Calculations on Pt2GeSi [Pmc21] with DFT-r2SCAN yield a density of states within about 0.2 eV of the Fermi level of 0.229 states/eV per atom. Calculations on φ-In2Ag (+1.5% [001] uniaxial strain) with DFT-HSE06 yield a density of states within about 0.2 eV of the Fermi level of 0.344 states/eV per atom. With r²SCAN+rVV10, we obtain for PdZrSi3 [#10] a density of states within about 0.2 eV of the Fermi level of 0.229 states/eV per atom. Calculations on Rh4NiCu [P3m1] with DFT (LDA) yield a density of states within about 0.2 eV of the Fermi level of 1.540 states/eV per atom, a spin polarisation near the Fermi level of -6.28 % and a largest spin moment on one atom of 0.617 μB. When unstrained NiLa2O4 (P42/ncm) is measured, the ordered moment is 1.7 μB (for Ni, roughly). Calculations on HTT NiLa2O4 (biaxially strained by +2% in the (001) plane) with rVV10 yield a density of states within about 0.2 eV of the Fermi level of 0.197 states/eV per atom, a spin polarisation near the Fermi level of -46.99 % and a largest spin moment on one atom of 1.212 μB. With DFT-PBEsol, we obtain for NiCoFeMn [#160] ((0001) in-plane biaxial strain of +4.5%, no out-of-plane cell relaxation) a density of states within about 0.2 eV of the Fermi level of 1.458 states/eV per atom, a mean Fermi velocity of 2.342 10⁵ m/s, a spin polarisation near the Fermi level of -19.49 %, a largest spin moment on one atom of 2.463 μB, an energy relative to the unstrained cell of 64.12 meV/atom and a mean in-plane stress, positive in tension of 19.71 GPa. With DFT-r2SCAN, we obtain for Hf5Si [#65] (pressurized to 5 GPa) a density of states within about 0.2 eV of the Fermi level of 0.802 states/eV per atom. With vdW-DF-C09, we obtain for ZnPt5 [#123] a density of states within about 0.2 eV of the Fermi level of 1.254 states/eV per atom. Calculations on Tl3CdBi [P21/m] with DFT-r2SCAN (remark: doubtful) yield a density of states within about 0.2 eV of the Fermi level of 0.362 states/eV per atom. Calculations on Al5Ir2Co2Rh [#123] with DFT-r2SCAN yield a density of states within about 0.2 eV of the Fermi level of 0.180 states/eV per atom, a spin polarisation near the Fermi level of 36.81 %, a shear modulus (Hill average) of 131.2 GPa, a Young's modulus (Hill average) of 327.6 GPa, an elastic constant C11 of 375.4 GPa and an elastic constant C12 of 139.9 GPa. Calculations on beta-Cr2N (+3% [1-100] uniaxial strain) with r²SCAN-L yield a density of states within about 0.2 eV of the Fermi level of 1.072 states/eV per atom, an energy relative to the unstrained cell of 7.856 meV/atom and a uniaxial stress, positive in tension of 9.293 GPa. With DFT-r2SCAN, we obtain for Ru4CoAu4 [I4/mmm] (-1.2% biaxial strain in the (100) plane) a density of states within about 0.2 eV of the Fermi level of 0.782 states/eV per atom, a spin polarisation near the Fermi level of -18.56 % and a largest spin moment on one atom of 2.198 μB. With optB88-vdW, we obtain for TaTi2Se6 [C2/m] (-2.4% biaxial strain in the (001) plane) a density of states within about 0.2 eV of the Fermi level of 0.440 states/eV per atom. Calculations on Al3Nb4 [#139] (biaxially strained by +3% in the (001) plane) with r²SCAN+rVV10 yield a density of states within about 0.2 eV of the Fermi level of 0.858 states/eV per atom. Calculations on TaNbRuCo3 [R3m] with DFT-PBEsol yield a density of states within about 0.2 eV of the Fermi level of 1.468 states/eV per atom, a spin polarisation near the Fermi level of -0.76 % and a largest spin moment on one atom of 0.074 μB. Calculations on Ga3CoSc3Ge2 [#189] with OFR2 yield a density of states within about 0.2 eV of the Fermi level of 0.299 states/eV per atom. With DFT-PBEsol, we obtain for Ag2Se [#164] a density of states within about 0.2 eV of the Fermi level of 0.277 states/eV per atom, an elastic constant C11 of 122.6 GPa, an elastic constant C12 of 75.45 GPa, an elastic constant C13 of 62.65 GPa, an elastic constant C33 of 70.09 GPa and an elastic constant C44 of 11.12 GPa. Calculations on AlGa3AsSb3 [#160] with DFT-PBEsol yield a density of states within about 0.2 eV of the Fermi level of 0.037 states/eV per atom. Calculations on V2TaSi6 [#21] (biaxially strained by +3% in the (001) plane) with r²SCAN+rVV10 yield a density of states within about 0.2 eV of the Fermi level of 0.414 states/eV per atom. Calculations on SnPd7 [#225] with DFT-r2SCAN yield a density of states within about 0.2 eV of the Fermi level of 1.124 states/eV per atom. With WC, we obtain for Sn5STe4 [#166] (at the lattice parameters of Ge5STe4) a density of states within about 0.2 eV of the Fermi level of 0.114 states/eV per atom. Calculations on Ag2AuSe2 [#12] (at the lattice parameters of AuAg2S2) with DFT-r2SCAN yield a density of states within about 0.2 eV of the Fermi level of 0.168 states/eV per atom. Calculations on Cu4Ag3Pt [#25] with DFT-PBEsol yield a density of states within about 0.2 eV of the Fermi level of 0.250 states/eV per atom. Calculations on NiFe7 [#65] (biaxially strained by +3.6% in the (001) plane) with vdW-DF-C09 yield a density of states within about 0.2 eV of the Fermi level of 1.003 states/eV per atom, a spin polarisation near the Fermi level of 10.00 % and a largest spin moment on one atom of 2.458 μB. Calculations on IrCo7 [#123] with DFT (LDA) yield a density of states within about 0.2 eV of the Fermi level of 1.537 states/eV per atom, a spin polarisation near the Fermi level of -63.67 % and a largest spin moment on one atom of 1.731 μB. Calculations on Pt3Ni4Cu [I4/mmm] (at 15 GPa) with HISS yield a density of states within about 0.2 eV of the Fermi level of 0.329 states/eV per atom, a spin polarisation near the Fermi level of -35.01 % and a largest spin moment on one atom of 0.944 μB. Calculations on WTiSe4 [Cmmm] with DFT-r2SCAN yield a density of states within about 0.2 eV of the Fermi level of 0.730 states/eV per atom. Calculations on VTaSiC3 [P3m1] (+0.5% uniaxial strain along [1-100]) with v2-sregTM yield a density of states within about 0.2 eV of the Fermi level of 0.464 states/eV per atom. Measurements on unstrained Ni (Fm-3m) find an ordered moment of 0.62 μB (for Ni, neutron scattering). Calculations on hcp Ni [#194] (biaxially strained by -3% in the (10-10) plane) with DFT (LDA) yield a density of states within about 0.2 eV of the Fermi level of 1.907 states/eV per atom, a mean Fermi velocity of 1.953 10⁵ m/s, a spin polarisation near the Fermi level of -81.45 %, a largest spin moment on one atom of 0.604 μB, an energy relative to the unstrained cell of 25.89 meV/atom and a mean in-plane stress, positive in tension of -13.69 GPa. With BEEF-vdW, we obtain for AlNb2N [#194] a density of states within about 0.2 eV of the Fermi level of 0.283 states/eV per atom. Calculations on SnSTe [#156] with DFT (LDA) yield a density of states within about 0.2 eV of the Fermi level of 0.341 states/eV per atom. With DFT-HSE06, we obtain for ScNbP2 [P4/mmm] a density of states within about 0.2 eV of the Fermi level of 0.399 states/eV per atom and a mean Fermi velocity of 8.324 10⁵ m/s.